Task: estimate the HSE result for Pd2PtGe2 (space group Cmc21).
Answer: calculated bandgap 0.00 eV

Q: What does HSE give for the (11-20) surface of Ga2Al3As2Sb3 (space group R3m) (4.2 Å film)?
A: The calculated bandgap is 2.11 eV.

Task: estimate the BEEF-vdW result for LaNbMnGe₂ (100) (space group No. 119) (4.0 Å thick).
Answer: calculated bandgap 0.00 eV

Task: estimate the r²SCAN result for the (11-20) surface of Pt3Ni (space group R-3m) (8.2 Å film).
Answer: calculated bandgap 0.00 eV

Q: What does HSE give for the (10-10) surface of Co5Ni (space group P-62m) (3.7 Å film)?
A: The calculated bandgap is 0.00 eV.

Q: What does HSE06+D3(BJ) give for AuN₂Te (space group No. 2)?
A: The calculated bandgap is 1.49 eV.

Task: estimate the HSE result for YInSe₃ (100) (space group No. 11) (7.0 Å thick).
Answer: calculated bandgap 2.79 eV

Q: What does LDA give for silver(II,III) oxide (010) (space group No. 14) (9.2 Å thick)?
A: The calculated bandgap is 0.00 eV.

Q: What does HISS give for ordered Mg₀.₅Zn₀.₅O (100) (space group No. 129) (6.0 Å thick)?
A: The calculated bandgap is 3.19 eV.
Experimentally, Mg0.5Zn0.5O (alloy) has a band gap of 4.5 eV (film).

Task: estimate the GGA-PBEsol result for Ta₃Mo₅ (100) (space group No. 107) (9.0 Å thick).
Answer: calculated bandgap 0.00 eV

Q: What does r²SCAN give for AuCu₂Zn (100) (space group No. 139) (3.8 Å thick)?
A: The calculated bandgap is 0.00 eV.

Task: estimate the GW (G₀W₀@PBE) result for Tl₃AsSeS₂ (space group No. 8).
Answer: calculated bandgap 1.51 eV

Q: What does vdW-DF-cx give for MnTi₂S₄ (space group No. 12)?
A: The calculated bandgap is 0.00 eV.

Task: estimate the HSE result for the (001) surface of Cr (space group Pm-3n) (10.7 Å film).
Answer: calculated bandgap 0.00 eV
As measured, bulk Cr (Im-3m) has a band gap of 0 eV (a metal, no gap).

Q: What does r²SCAN give for Mn₂ZnC (112̄0) (space group No. 166) (4.2 Å thick)?
A: The calculated bandgap is 0.00 eV.

Q: What does HSEsol give for Ca₃Ni₂Ga₃ (010) (space group No. 12) (6.1 Å thick)?
A: The calculated bandgap is 0.00 eV.